{"formula": "Mg₃Al₂SiO₈", "sg": "Cm, No. 8", "case": "(010) biaxial strain, ε = -0.5%", "xc": "DFT-PBEsol", "calculated E_g [eV]": 3.49}
{"formula": "triclinic NbS₃", "case": "(001) biaxial strain, ε = +0.8%", "xc": "SCAN+rVV10", "calculated E_g [eV]": 0.58, "measured": "unstrained NbS3 (P-1): band gap 1.0 eV (photoconduction edge)"}
{"formula": "Sc2Zr3Co2", "sg": "C2/m", "case": "at 1.5 GPa", "xc": "DFT-PBEsol", "calculated E_g [eV]": 0.00}
{"formula": "Mg₄La₂AuAg intermetallic", "sg": "Amm2, No. 38", "case": "ordered Amm2 structure with 44% unlike-atom pairs", "xc": "MS-PBEl", "calculated E_g [eV]": 0.00}
{"formula": "Pt₇Li₃ intermetallic", "sg": "C2/m, No. 12", "xc": "DFT-PBEsol", "calculated E_g [eV]": 0.00}
{"formula": "GeF4", "sg": "I-43m", "xc": "M06-2X", "calculated E_g [eV]": 12.35}
{"formula": "Fe₂S₃N", "sg": "C2/m, No. 12", "case": "ordered C2/m structure with 0% unlike-atom pairs", "xc": "DFT-PBEsol", "calculated E_g [eV]": 0.00}
{"formula": "BaAg₂SnSe₃Te", "sg": "P1, No. 1", "case": "-3% (001) biaxial strain, out-of-plane dimension fixed", "xc": "hybrid DFT (HSE06)", "calculated E_g [eV]": 0.99}
{"formula": "Hf2FeIn", "sg": "P4/mmm", "xc": "PBEsol+SOC", "calculated E_g [eV]": 0.00}
{"formula": "cadmium zinc sulfide (Cd₃Zn₂S₅)", "sg": "I4̄m2, No. 119", "xc": "hybrid DFT (HSE06)", "calculated E_g [eV]": 2.45}
{"formula": "gold cadmium telluride (Au₂CdTe₂)", "sg": "P2₁/m, No. 11", "xc": "hybrid DFT (HSE06)", "calculated E_g [eV]": 0.00}
{"formula": "PtSn₄ intermetallic", "sg": "Ccce, No. 68", "xc": "TM", "calculated E_g [eV]": 0.00, "measured": "band gap 0 eV (orthorhombic PtSn4 type, metallic, no gap)"}
{"formula": "RhGa₂Al₆ intermetallic", "sg": "P6̄2m, No. 189", "xc": "HSE12s", "calculated E_g [eV]": 0.00}
{"formula": "PbCd2SnTe4", "sg": "Pmmm", "xc": "HSE12s", "calculated E_g [eV]": 0.00}
{"formula": "magnesium tantalum oxide (Mg₂Ta₂O₇)", "sg": "C2/m, No. 12", "xc": "optB88-vdW", "calculated E_g [eV]": 3.79}
{"formula": "CaLiGa3", "sg": "I-4m2", "case": "-4.5% uniaxial strain along [100], other dimensions held", "xc": "DFT-PBEsol", "calculated E_g [eV]": 0.00}
{"formula": "Mg4Sn3S7", "sg": "Imm2", "xc": "r2SCANh", "calculated E_g [eV]": 0.74}
{"formula": "Ca4HgSn2", "sg": "R-3m", "xc": "hybrid DFT (HSE06)", "remark": "doubtful: so small a gap may close between the k-points", "calculated E_g [eV]": 0.03}
{"formula": "CdHg₄Se₃STe", "sg": "C222₁, No. 20", "case": "(010) biaxial strain, ε = -2%", "xc": "HSEsol", "calculated E_g [eV]": 0.00}
{"formula": "CaNb₂In₄ intermetallic", "sg": "I4/mmm, No. 139", "xc": "OFR2", "calculated E_g [eV]": 0.00}
{"formula": "ThSi2-type YSi₂", "sg": "I4₁/amd, No. 141", "case": "(001) biaxial strain, ε = +3.6%", "xc": "hybrid DFT (HSE06)", "calculated E_g [eV]": 0.00, "measured": "unstrained YSi2 (phase not stated): band gap 0 eV (metallic, no gap)"}
{"formula": "Hg₂Cd₂S₃Se", "sg": "Pmm2, No. 25", "xc": "hybrid DFT (HSE06)", "calculated E_g [eV]": 1.00}
{"formula": "CsNa₂Bi intermetallic", "sg": "Fm3̄m, No. 225", "xc": "r2SCAN0", "calculated E_g [eV]": 1.59}
{"formula": "Bi₂PTe₃", "sg": "Cm, No. 8", "xc": "r2SCAN+D3(BJ)", "calculated E_g [eV]": 0.00}